DFT results

| Formula | Symmetry | System | experimental value | Functional | Remark | Result |
|---|---|---|---|---|---|---|
| SrAlGa$_{3}$ | I-4m2 | - | - | PBEsol+D3(BJ) | doubtful: it includes the strain energy of another functional's geometry | mixing enthalpy with respect to I4/mmm SrAl$_{4}$ and I4/mmm SrGa$_{4}$ -25.70 meV atom⁻¹ |
| ordered ZnSe$_{0.5}$Te$_{0.5}$ (11-20) surface | R3m | 4.1 Å thick | - | HSE06 | - | conduction band minimum below the vacuum level 2.82 eV |
| Sc3Al2N5 | Immm | - | - | PBEsol | doubtful | average electron effective mass 0.34 m_0 |
| ordered Sn$_{0.5}$Ge$_{0.5}$Te | Pm | - | - | PBE | - | V/N 31.1 Å^3/atom |
| ordered AlSe$_{0.5}$S$_{0.5}$ | P-6m2 | neutral aluminum on the sulfur site ($\mathrm{Al_{S}}$), pure-element reservoirs, 72-atom supercell | - | PBE+D3 | doubtful: it includes the strain energy of another functional's geometry | energy of formation 4.58 eV |
| HfTiC (100) surface | Cmmm | 14.1 Å thick | - | PBE | - | DOS within ~0.2 eV of E$_{F}$ 0.712 states/eV per atom |
| NiCuAl$_{2}$ | P4/mmm | neutral copper on the nickel site ($\mathrm{Cu_{Ni}}$), 32-atom host supercell | - | PBE | - | mean radial displacement of the defect's first coordination shell (positive outward) 0.036 Å; largest host-atom relaxation distance 0.036 Å |
| Au$_{2}$O$_{3}$ (010) surface | Fdd2 | 13.0 Å thick | - | PBE | - | ionization potential 6.55 eV |
| ordered KI$_{0.75}$Cl$_{0.25}$ | Im-3m | - | - | PBEsol | - | highest phonon frequency at q = 0 for the cell used in the calculation 116.0 cm^-1; ν (Hill average) 0.284; isotropic aggregate V$_{P}$ 2.793 km/s; aggregate shear-wave velocity V$_{S}$ 1.533 km/s; Debye temperature derived from elastic moduli 155.0 K |
| BaGa$_{2}$H$_{2}$ | P-3m1 | oxygen atom occupying a hydrogen lattice site ($\mathrm{O_{H}}$), 1 of 12 replaced | - | PBE | - | substitutional energy -2.86 eV |
| delta-TiH2 | Fm-3m | (110) surface, 7.7 Å film | - | PBEsol | - | workfunction 3.23 eV |
| scheelite-type PbWO$_{4}$ | I4$_{1}$/a | - | band gap = 3.9 eV (scheelite) | HSE06@PBE | - | calculated E$_{g}$ 4.36 eV |
| Al$_{3}$BAs$_{4}$ | R3m | gallium atom occupying an aluminum lattice site ($\mathrm{Ga_{Al}}$) (site 3 of 3), 1 of 12 replaced | - | PBE0@PBE | - | calculated largest energy gap near the Fermi level 1.786 eV; calculated electronic gap between occupied and empty levels 1.786 eV |
| MnCuCdAl | P4mm | (110) surface, 4.0 Å film | - | PBEsol | - | calculated E$_{g}$ 0.00 eV |
| Cs2TeI6 | Fm-3m | (111) surface, 13.4 Å film | - | PBEsol | - | calculated lowest direct bandgap 1.360 eV |
| HfSi$_{2}$N$_{4}$ | R3m | - | - | GFN1-xTB (tight binding) | - | V/N 10.1 Å^3/atom |
| BiSb$_{3}$SeTe$_{5}$ | Cm | 2D sheet, 2L | - | HSE06@PBE | - | ionization potential 4.79 eV |
| WMo | P21/m | (001) surface, 20.5 Å film | - | r2SCAN | - | DOS within ~0.2 eV of E$_{F}$ 0.595 states/eV per atom |
| TiSi | Cmmm | neutral nitrogen at an interstitial site ($\mathrm{N_{i}}$), 32-atom host supercell | - | PBEsol | - | DOS within ~0.4 eV of E$_{F}$ 0.601 states/eV per atom |
| Al5GaN6 | - | (10-10) film, about 9 Å thick ({11-20} on the underlying hexagonal axes), with In for the outermost Al | - | LDA | - | ionization potential 5.51 eV |
| H$_{2}$Al$_{2}$SO$_{3}$ | - | 2D sheet | - | PBE+D3(BJ) | doubtful | ionization potential 2.86 eV |
| Ta3Nb3P2N4 | P1 | - | - | PBEsol | doubtful: it includes the strain energy of another functional's geometry | E$_{f}$ -0.92 eV per atom |
| RhCo | R-3m | - | - | PBEsol | - | DOS within ~0.2 eV of E$_{F}$ 1.274 states/eV per atom; ⟨v$_{F}$⟩ 3.471 10⁵ m/s; spin polarization P close to the Fermi level -12.93 %; maximum local spin moment 1.724 μB |
| TaGe$_{2}$ | - | thin film exposing the (0001) face, about 9 Å thick, with aluminum in place of the outermost germanium | - | PBEsol | doubtful | DOS within ~0.2 eV of E$_{F}$ 0.630 states/eV per atom |
| AuCuSn$_{2}$ (11-20) surface | P-3m1 | 8.6 Å thick | - | PBE | - | mean NN distance 2.699 Å; z$_{max}$ − z$_{min}$ of the slab's atomic positions 6.488 Å; shortest interatomic contact 2.668 Å |
| cubic BaCl2 | Fm-3m | (111) surface, 17.1 Å film | - | PBEsol | - | surface energy σ 0.20 J m-2 |
| TiO$_{2}$ (anatase) | - | (110) surface plane, 6.7 Å thick | TiO2 (anatase, I41/amd): mean surface energy = 0.74 J/m² (anhydrous surface) | PET-OMat-S+D3(BJ) (machine-learned potential) | - | surface energy σ 1.56 J m-2 |
| YNbSe$_{4}$ | P2/m | - | - | PBE+D3(BJ) | - | DOS within ~0.2 eV of E$_{F}$ 0.182 states/eV per atom |
| ordered Mg$_{0.25}$Zn$_{0.75}$O | P3m1 | - | Mg0.25Zn0.75O (alloy, P63mc): band gap = 3.83 eV (film, optical absorption) | HSE03 | - | calculated E$_{g}$ 2.66 eV |
| hexagonal MoP (11-20) surface | - | 4.8 Å thick | - | rev-vdW-DF2 | doubtful: it includes the strain energy of another functional's geometry | surface energy σ 2.58 J m-2 |
| PbSnSe2 | Pmm2 | - | - | r2SCAN | - | highest phonon frequency at q = 0 for the cell used in the calculation 136.1 cm^-1 |
| ordered CaZr$_{0.5}$Ti$_{0.5}$O$_{3}$ | I4/m | - | - | PBEsol | doubtful | average electron effective mass 0.92 m_0 |